Calculated properties

crystal & symmetry & method & μ_spin(Os) [μ_B] & measured \\
\hline
Ca₃LiO₆Os & R3̄c & BEEF-vdW & 1.33 & ordered moment 2.2 μB (for Os, neutron powder diffraction) \\
KO₆Os₂ & Fd3̄m & GGA-PBEsol & 0.00 & - \\
perovskite NaO₃Os & - & r2SCAN+rVV10 & 1.03 & ordered moment 1 μB (perovskite, for Os) \\
C14 Os₂Y & - & BLYP & 0.00 & - \\
RbOs2O6 & Fd-3m & LAK & 1.06 & - \\
hexagonal Laves phase LaOs₂ & - & LAK & 0.79 & - \\
MgZn2-type Os₂Sc & - & optB86b-vdW & 0.00 & - \\
OsO2 & P42/mnm & BEEF-vdW & 0.00 & - \\
beta-pyrochlore CsO₆Os₂ & - & GGA-PBE & 0.00 & - \\